Calculated properties

Compound & Space group & Theory & Result & observed \\
\hline
LiTlNpCl6 & P-31c, no. 163 & r²SCAN+U & magnetic moment at the Np site 2.88 μ_B & - \\
Pb5Ge3O11 & P3 & DFT (r2SCAN) & volume per atom 17.2 Å³/atom & volume = 16.95 Å³/atom (298 K, diffraction) \\